First-principles data

* CaHfO3 (Pm-3m), on the lattice of SrHfO3: DFT (r2SCAN) (remark: without LO-TO splitting) highest-frequency Γ mode without LO–TO splitting 597 1/cm
* Pd2TeSe (P-6m2), at 3 GPa: DFT (PBEsol) length of lattice vector a 4.237 Å, cell parameter along the c axis 17.34 Å, D_calc 7.752 g/cm3, mean nearest-neighbour (NN) spacing 2.492 Å
* manganese germanide Mn3Ge (Pm-3m, cubic), cell parameters taken from Ni3Ge: RPBE DOS near E_F (about ±0.2 eV) 1.083 states/eV per atom, spin polarization around the Fermi energy 58.59 %, maximum site-projected spin moment 1.694 μB; vs experiment: Mn3Ge (P63/mmc): ordered moment 2.5 μB (for Mn, roughly, at 100 K, by neutron diffraction, on a powder)
* Li2TaNbO6 (R-3), -2% biaxial strain in the (0001) plane: DFT (PBE) (remark: doubtful: it includes the strain energy of another functional's geometry) E(ε) − E(0) 15.42 meV/atom
* PbSi7C8 (P3m1, trigonal), -2% strain applied along the [0001] axis: DFT (PBE) E(ε) − E(0) 6.769 meV/atom, σ (uniaxial, tension positive) -9.557 GPa
* Sc4GeO8 (C2/m, monoclinic): DFT (r2SCAN) m_e* 0.89 m_0
* OII-HfO2, +2% (010) biaxial strain: DFT (PBE) V/N 10 Å^3/atom; vs experiment: unstrained HfO2 (P21/c): volume 11.53 Å³/atom (diffraction)
* ThNi2 (Fd-3m): DFT (r2SCAN) heat of formation -0.3 eV/atom
* wurtzite AlN: AM05 B_0 202 GPa; vs experiment: bulk modulus 210 GPa (wurtzite, derived from measured elastic constants)
* lanthanum titanium aluminum oxide LaTiAl2O6 (I-42m, tetragonal), at a pressure of 1.5 GPa: DFT (PBE) maximum site-projected spin moment 0.710 μB
* BaVBi2 intermetallic (I4/mmm, tetragonal): DFT (PBE) D_calc 7.718 g/cm3, mean nearest-neighbour (NN) spacing 3.126 Å, length of lattice vector a 4.507 Å, cell parameter along the c axis 25.68 Å, mean distance d_avg of the 4 nearest atoms from the V site 2.859 Å
* CrMoN2 (P-3m1): DFT (r2SCAN) (remark: doubtful: it includes the strain energy of another functional's geometry) heat of formation -0.5 eV/atom
* NbWCN (Fdd2, orthorhombic): DFT-LDA D_calc 12.17 g/cm3, mean nearest-neighbour (NN) spacing 2.169 Å, length of lattice vector a 5.794 Å, b-axis lattice constant 11.31 Å, cell parameter along the c axis 10.09 Å
* W2Mo2S7Se (Pm, monoclinic): GFN1-xTB (tight binding) orientationally averaged effective hole mass (harmonic average) 0.913 m_0, Hill shear modulus 31.54 GPa, isotropic Young's modulus in the Voigt–Reuss–Hill (VRH) scheme 79.89 GPa, isotropic Poisson ratio (VRH) 0.267
* lithium manganese tantalum oxide Li2MnTa3O8 (R3m, rhombohedral): hybrid DFT (HSE06) net magnetic moment μ 0.3 μB per atom
* cesium gold selenide CsAuSe (Cmcm, orthorhombic), +3.6% [100] uniaxial strain, lateral dimensions fixed: MACE-MPA-0 (machine-learned potential) (remark: doubtful: it relaxed to a cell whose proportions differ from the given one's by over 8%) E(ε) − E(0) 3.639 meV/atom, σ (uniaxial, tension positive) 0.779 GPa
* cesium mercury arsenide CsHg4As3 (P4/mmm, tetragonal): DFT (PBE) DOS near E_F (about ±0.2 eV) 0.359 states/eV per atom
* AuCuSbBi (P3m1, trigonal): WC (remark: doubtful) average Fermi velocity 8.116 10⁵ m/s
* manganese nickel chloride MnNiCl4 (P4/nbm, tetragonal): vdW-DF2 heat of formation -1.1 eV/atom
* In3SbBi2 (Pmm2), +2% biaxial strain in the (001) plane: PBE+D3 V/N 31 Å^3/atom
* beta-ZrNCl: r²SCAN+D3(BJ) m_e* 0.81 m_0
* cobalt nickel silicide CoNiSi4 (P4/mmm, tetragonal), -1.6% strain applied along the [100] axis: DFT (PBEsol) cell parameter along the c axis 5.391 Å, D_calc 5.069 g/cm3, mean nearest-neighbour (NN) spacing 2.293 Å, minimum first-shell coordination distance d_min of Co 2.285 Å, longest center-to-vertex distance in the Co coordination polyhedron 2.297 Å, ⟨ε_⊥⟩ 0.477 %
* Pt7NiGe3Si5 (Pm, monoclinic): MACE-MPA-0 (machine-learned potential) (remark: without LO-TO splitting) highest-frequency Γ mode without LO–TO splitting 362 1/cm
* Ga4TeSe3 (P3m1, trigonal), -0.75% strain applied along the [1-100] axis: PET-OMAD-S+D3(BJ) (machine-learned potential) V/N 24 Å^3/atom
* orthorhombic MgSiN2 (Pna2_1, orthorhombic), +3% [100] uniaxial strain, lateral dimensions fixed: SevenNet-l3i5 (machine-learned potential) E(ε) − E(0) 9.048 meV/atom, σ (uniaxial, tension positive) 8.746 GPa
* SnCdSeTe (R3m, rhombohedral), cell parameters taken from SnGeSeTe: DFT (PBEsol) DOS near E_F (about ±0.2 eV) 0.150 states/eV per atom
* K5ClBr4 (I4/mmm, tetragonal): DFT (r2SCAN) (remark: doubtful: it includes the strain energy of another functional's geometry) heat of formation -2.1 eV/atom
* Sc2Se2Te, two-dimensional structure, strained -0.75% along both in-plane axes: DFT (PBE) m_e* 0.52 m_0
* ZrSi5N8 (I-4, tetragonal): DFT (PBEsol) m_e* 1.02 m_0
* Re2S3Se (Pm), on the lattice of W2S3Se: DFT (PBE) DOS near E_F (about ±0.4 eV) 0.395 states/eV per atom
* Ge4SSeTe2 (P2/m): PET-OMat-S (machine-learned potential) heat of formation -0.1 eV/atom
* Sn2GeSiO8 (Cmm2, orthorhombic), +1% (001) biaxial strain: AM05 orientationally averaged effective hole mass (harmonic average) 1.599 m_0, E(ε) − E(0) 1.957 meV/atom, average in-plane stress (tensile positive) 2.873 GPa